Computed values

Task: estimate the r²SCAN+rVV10 result for the (331) facet of ordered Mg0.125Cd0.875Te (space group F-43m, #216).
Answer: surface energy σ 0.48 J/m2

Q: What does HSE06 hybrid DFT give for Sm3SbO7 (space group Cmcm) (remark: 4f levels left out)?
A: The calculated band-gap energy is 4.56 eV.

Task: estimate the DFT-LDA result for the (11-21) surface of CaGa5 (space group P6/mmm).
Answer: surface energy σ 0.60 J/m2

Q: What does a search for hops corrected in HSE06 (with a learned potential, which alone relaxed some or all structures) give for gadolinium aluminum garnet (Gd3Al5O12) (ion: H, by: interstitial, directions: 1)?
A: The HSE06 diffusion barrier for interstitial hydrogen along the most favourable path is 0.511 eV.

Task: estimate the B3LYP result for barium magnesium tungsten oxide (Ba7MgW8O32) (space group P1, #1).
Answer: calculated direct gap E_g^dir 6.34 eV, ρ 6.00 g/cc and signed distance to the hull of all other phases (positive above) 28 meV/atom

Q: What does r²SCAN+rVV10 give for indium gallium phosphide (In2GaP3) (space group I-4m2, #119)?
A: The V/N is 23.6 Å³/atom.

Q: What does r2SCAN meta-GGA give for the Hf-Pt compound HfPt3 (space group Pmmn, #59)?
A: The E_f is -1.06 eV atom⁻¹.
When HfPt3 (P63/mmc) is measured, the formation enthalpy is -513 kJ/mol (298 K).

Q: What does r2SCAN meta-GGA give for thallium cadmium telluride (Tl2CdTe2) (space group P21/c, #14)?
A: The ρ is 7.39 g/cc, the signed distance to the hull of all other phases (positive above) is 30 meV/atom and the atomization energy per atom is 2.37 eV atom⁻¹.

Q: What does r2SCAN meta-GGA give for Ti8Sb (space group R-3)?
A: The total magnetic moment per atom is 0.74 Bohr magnetons per atom.

Q: What does r2SCAN meta-GGA give for the (001) surface of TiCu3Zn (space group Cmcm)?
A: The surface energy σ is 1.74 J/m2.

Q: What does HSEsol give for Al32BiSb15P16 (space group I-4)?
A: The total magnetic moment per atom is 0.00 Bohr magnetons per atom.

Q: What does DFT-LDA give for the (111) facet of B2 HfPd?
A: The surface energy σ is 1.97 J/m2.

Task: estimate the r2SCAN meta-GGA result for copper telluride (Cu15Te8) (space group P3m1, #156).
Answer: calculated band-gap energy 0.00 eV

Task: estimate the GGA-PBEsol result for the Ta-Ni-Rh compound Ta2Ni3Rh3 (space group Pmmm, #47).
Answer: V/N 13.1 Å³/atom

Q: What does r2SCAN meta-GGA give for Mg2GeO4 (space group P4122, #91)?
A: The V/N is 10.3 Å³/atom.
When Mg2GeO4 (Fd-3m) is measured, the volume is 10.01 Å³/atom (diffraction).

Q: What does the study of a defect (r²SCAN+rVV10, against HSE06's band edges) give for Pd incorporated on the Al sublattice in ordered In0.25Al0.75Sb (space group P-43m, #215)?
A: The defect formation energy at mid-gap under the most favorable growth conditions is 2.26 eV.

Q: What does r²SCAN+rVV10 give for the (11-1) facet of Ca-Pt-Sn compound Ca2Pt2Sn (space group C2/c, #15)?
A: The surface energy σ is 1.09 J/m2.

Task: estimate the r2SCAN meta-GGA result for the Sc-Ir compound Sc5Ir3 (space group P63/mcm, #193).
Answer: V/N 19.1 Å³/atom

Q: What does r²SCAN+rVV10 give for cesium chromium vanadium oxide (CsCrV2O7) (space group P2/c, #13)?
A: The incompressibility is 76 GPa.

Q: What does r2SCAN meta-GGA give for a neutral S vacancy in Sc4GeS2 (space group Cmcm) (S-rich)?
A: The E_form is 4.73 eV.

Q: What does r2SCAN meta-GGA give for a neutral vacancy on the Al sublattice in strontium aluminum oxide (Sr12Al14O33) (space group P1, #1) (Al-rich conditions)?
A: The E_form is 10.11 eV.

Task: estimate the r2SCAN meta-GGA result for strontium aluminum oxide (Sr3Al2O6) (space group R3c, #161).
Answer: ρ 4.07 g/cc, signed distance to the hull of all other phases (positive above) 17 meV/atom and atomization energy per atom 5.89 eV atom⁻¹

Task: estimate the MS2 result for zeta′-Ag2Ga.
Answer: total magnetic moment per atom 0.00 Bohr magnetons per atom

Q: What does r2SCAN meta-GGA give for barium platinum oxide (BaPt2O6) (space group P-31m, #162)?
A: The G is 34 GPa and the Young's modulus (Y) is 91 GPa.

Q: What does the study of a defect (r²SCAN+rVV10, against HSE06's band edges, with one trapped carrier's self-interaction removed) give for P incorporated on the Te sublattice in ordered Mg0.2Cd0.8Te (space group I-4m2, #119)?
A: The defect formation energy at mid-gap under the most favorable growth conditions is 0.61 eV.

Task: estimate the r2SCAN meta-GGA result for lanthanum iron silicide (LaFeSi2) (space group Cmcm, #63).
Answer: E_f -0.58 eV atom⁻¹

Q: What does r2SCAN meta-GGA give for La4Ir6O19 (space group I23)?
A: The max. atomic moment is 0.62 μB, the saturation magnetization is 0.06 T and the E(lowest non-FM order) − E(FM) is -8 meV per magnetic atom.

Task: estimate the the study of doping limits (r²SCAN, against HSE06's band edges) result for potassium indium sulfide (KIn5S7) (space group P21/m, #11).
Answer: E_CBM − E_pin for n-type doping 0.12 eV and p-type dopability limit above the valence band edge 0.71 eV

Q: What does r²SCAN+rVV10 give for magnesium mercury telluride (Mg2HgTe3) (space group Imm2, #44)?
A: The incompressibility is 40 GPa.

Q: What does GGA-PBEsol give for Hf3GaC2 (space group P63/mmc)?
A: The G is 127 GPa and the Young's modulus (Y) is 305 GPa.

Q: What does band alignment in G0W0 (on r²SCAN's bands) give for the (10-14) facet of sodium samarium selenide (NaSmSe2) (space group R-3m, #166) (remark: about 1.7 eV more on a face of like energy)?
A: The G0W0 driving force for photocatalytic hydrogen evolution at pH 7 is 1.10 eV.

Q: What does DD-r²SCANH with spin-orbit coupling give for Ag2WO4 (space group P-1)?
A: The excess of the smallest direct bandgap over the fundamental bandgap at the DD-r2SCANH level is 0.08 eV.